- Al2Cl2I3Br (#1): MACE-MPA-0+D3(BJ) (machine-learned potential) cell volume per atom 30 A^3/atom
- MgBiO3 (#148), (10-10) in-plane biaxial strain of -2%: MACE-MPA-0 (machine-learned potential) cell volume per atom 14 A^3/atom
- Sc3Pd2Zn3 (#189): PET-OMAD-S (machine-learned potential) cell volume per atom 18 A^3/atom
- AlIn3P3Sb (Pm), +1.2% uniaxial strain along [100]: r²SCAN cell volume per atom 26 A^3/atom
- ZrCuGe (#194): GGA-PBEsol cell volume per atom 16 A^3/atom
- Sc2Se2Te (Immm): PET-OMAD-S+D3(BJ) (machine-learned potential) cell volume per atom 24 A^3/atom
- CsAcTe2 (#166): optB88-vdW cell volume per atom 46 A^3/atom
- SrMgCu2Hg2 (P-3m1): LDA cell volume per atom 20 A^3/atom
- GaAl3As2PSb (Pm), -0.5% biaxial strain in the (001) plane: PET-OMAD-S (machine-learned potential) cell volume per atom 24 A^3/atom
- MgTe (R3m): PBEsol+D3(BJ) cell volume per atom 33 A^3/atom; vs observed: MgTe (P63mc): volume 33.00 Å³/atom (diffraction)
- CaSnN2 (#122): PET-OMat-S (machine-learned potential) (remark: doubtful: it relaxed to a cell whose proportions differ from the given one's by over 8%) cell volume per atom 17 A^3/atom
- Ta5Nb (#65): PET-OMat-S (machine-learned potential) cell volume per atom 18 A^3/atom
- Hg2MgSeTe2 (#8): r²SCAN cell volume per atom 33 A^3/atom
- Bi7SbSe12 (Pm): rVV10 cell volume per atom 29 A^3/atom
- PtPd3 (#187): MACE-MPA-0 (machine-learned potential) cell volume per atom 16 A^3/atom
- TaPdGeSi (Pmn21): HSE06 cell volume per atom 16 A^3/atom
- In2AlAs2Sb (#119): GGA-PBEsol cell volume per atom 28 A^3/atom
- AlB2-type ZrB2, (10-10) in-plane biaxial strain of +0.5%: GGA-PBEsol cell volume per atom 10 A^3/atom; vs observed: unstrained ZrB2 (P6/mmm): volume 10.18 Å³/atom (diffraction)
- A15 V3Ge (#223): GGA-PBEsol cell volume per atom 13 A^3/atom; vs observed: volume 13.55 Å³/atom (diffraction)
- MoW3 (#71): LDA cell volume per atom 15 A^3/atom
- Tl2SnPbS3 (#8): r²SCAN cell volume per atom 28 A^3/atom
- SrMgO2 (#152): AM05 cell volume per atom 16 A^3/atom
- Zn4SSe2Te (#160): GGA-PBEsol cell volume per atom 23 A^3/atom
- SrCa3Sn2O8 (#6): PBEsol+D3(BJ) cell volume per atom 13 A^3/atom
- Ga2Te5 (#87), ε_[001] = -2.4%, uniaxial: GGA-PBEsol cell volume per atom 30 A^3/atom
- MgB2GeO6 (#148): r²SCAN cell volume per atom 9 A^3/atom
- LaNiIn2Si (#44): r²SCAN cell volume per atom 21 A^3/atom
- Li2SiSe3 (#9): GGA-PBEsol cell volume per atom 22 A^3/atom
- TiIrRhIn (#119): LDA cell volume per atom 15 A^3/atom
- Hf2Nb4CN5 (#156): r²SCAN cell volume per atom 11 A^3/atom
- InB4NP4 (R3m): GFN1-xTB (tight binding) cell volume per atom 13 A^3/atom
- Ti3W (#38): GGA-PBEsol cell volume per atom 16 A^3/atom